In experiments on Zn (P63/mmc), the volume is 15.21 Å³/atom (diffraction). LDA predicts that fcc Zn has a volume per atom of 13.2 Å³/atom.
PET-OMAD-S (machine-learned potential) gives Cd3SSe2 (space group #156) a volume per atom of 27.0 Å³/atom.